First-principles data

| Formula | Space group | System | lab value | Theory | Remark | Result |
|---|---|---|---|---|---|---|
| cassiterite (SnO2) | - | ruthenium atom occupying a tin lattice site, 1 out of 8 | undoped SnO2 (rutile, P42/mnm): band gap = 3.8 eV (powder, UV-vis-NIR diffuse reflectance) | DD-PBE0 | - | calculated widest gap in the density of states around EF 3.166 eV; calculated gap between the highest occupied and lowest unoccupied levels 3.166 eV; net spin magnetization integrated over the cell 2 Bohr magnetons; maximum local spin moment 1.365 Bohr magnetons |
| BaCa2LaNi | P4/mmm | neutral calcium antisite on the lanthanum site, 30-atom cell, μi = μi(pure element) | - | vdW-DF2 | - | ΔEf 0.07 eV |
| Sc5Si2As | Fmmm | neutral vacancy on the scandium sublattice (14-fold site), supercell of 32 atoms | - | hybrid DFT (HSE06) | - | N(E) within ~0.4 eV of EF 0.683 states/eV per atom |
| Pb2Sn4S3Se3 | P3m1 | - | - | HSEsol | - | calculated gap between the highest occupied and lowest unoccupied levels 0.136 eV |
| Y2IrPt3Al4 | P-4m2 | neutral vacancy on the aluminum sublattice (site 2 of 3), 40-atom cell, μi = μi(pure element) | - | r²SCAN+SOC | doubtful: it includes the strain energy of another functional's geometry | ΔEf 2.59 eV |
| Bi3AsTe3 | P21/m | - | - | MVS | - | average electron effective mass 0.37 m_e |
| B4P2AsSb | Pmm2 | gallium atom occupying a boron lattice site (next to 2 P and 2 Sb), 1 out of 16 | - | DFT (PBEsol) | - | ΔE_sub 1.22 eV |
| Nb12Ga6B5C | P-31m | - | - | SevenNet-l3i5 (machine-learned potential) | - | compression modulus 173 GPa |